Computed values

Compound & Symmetry & Theory & Result & measured \\
\hline
trimagnesium diphosphide & P$\bar{3}$m1 & HSE06 & theoretical minimum direct band gap 2.67 eV & Mg3P2 (Ia-3): band gap = 1.6 eV (approximate value) \\
rubidium beryllium borate fluoride & R32 & HSE06 & theoretical minimum direct band gap 7.95 eV & optical gap = 8.18 eV (UV absorption edge) \\
TiCa$_{2}$GeO$_{6}$ & P2$_{1}$/c & HSE06 & theoretical minimum direct band gap 4.92 eV; density ρ 4.61 g/cm^3; formation energy ΔE$_{cp}$ relative to the most competing phases 33 meV atom⁻¹ & - \\
HfMgLi$_{2}$O$_{4}$ & P2/m & HSE06 & theoretical minimum direct band gap 5.64 eV & - \\
Al$_{2}$LuCs$_{3}$O$_{6}$ & Fdd2 & HSE06 & theoretical minimum direct band gap 5.28 eV; density ρ 5.32 g/cm^3; formation energy ΔE$_{cp}$ relative to the most competing phases 23 meV atom⁻¹ & - \\
Sn$_{3}$PbTe$_{4}$ & Pm$\bar{3}$m & HSE06 & theoretical minimum direct band gap 0.22 eV & - \\
InCuCs$_{2}$Cl$_{6}$ & Imm2 & HSE06 & theoretical minimum direct band gap 2.01 eV & - \\
platinic oxide & R$\bar{3}$m & HSE06 & theoretical minimum direct band gap 3.61 eV & - \\
As2TeSeS & P1, no. 1 & r2SCAN+D4 & theoretical minimum direct band gap 1.51 eV & - \\
Cr$_{2}$CaLi$_{2}$O$_{8}$ & P$\bar{3}$ & r2SCAN & theoretical minimum direct band gap 3.35 eV & - \\
TlKRb$_{2}$Te$_{4}$ & P$\bar{6}$m2 & HSE06 & theoretical minimum direct band gap 1.42 eV & - \\
CdBa$_{2}$P$_{2}$ & Cmc2$_{1}$ & HSE06 & theoretical minimum direct band gap 1.40 eV & - \\
vanadium dioxide fluoride & Cmcm & HSE06 & theoretical minimum direct band gap 3.01 eV & - \\
AlCuCs$_{2}$Br$_{6}$ & C2 & PBE & theoretical minimum direct band gap 3.06 eV & - \\
chromium(III) oxide chloride & Pmmn & r2SCAN+U+rVV10 & theoretical minimum direct band gap 2.04 eV & band gap = 2.8 eV (bulk) \\
NiMgLa$_{2}$O$_{6}$ & R$\bar{3}$ & r2SCAN+U & theoretical minimum direct band gap 1.79 eV & - \\
LaThPN4 & P-3m1 & r2SCAN & theoretical minimum direct band gap 2.57 eV & - \\
ZnLa$_{2}$O$_{4}$ & Cmce & HSE06 & theoretical minimum direct band gap 3.29 eV & - \\
CuLi$_{2}$N & Cmcm & HSE06 & theoretical minimum direct band gap 1.13 eV & - \\
monogermane & P2$_{1}$2$_{1}$2$_{1}$ & r2SCAN+D4 & theoretical minimum direct band gap 6.49 eV & - \\
phosphorus(III) fluoride & Pnma & r2SCAN+D4 & theoretical minimum direct band gap 6.19 eV & - \\
RhGe$_{3}$P$_{3}$ & R3m & r2SCAN & theoretical minimum direct band gap 0.76 eV & - \\
WLuO$_{4}$ & P$\bar{1}$ & HSE06 & theoretical minimum direct band gap 1.98 eV & - \\
Fe(OH)3·H2O & Pc & r2SCAN+U+rVV10 & theoretical minimum direct band gap 2.96 eV & - \\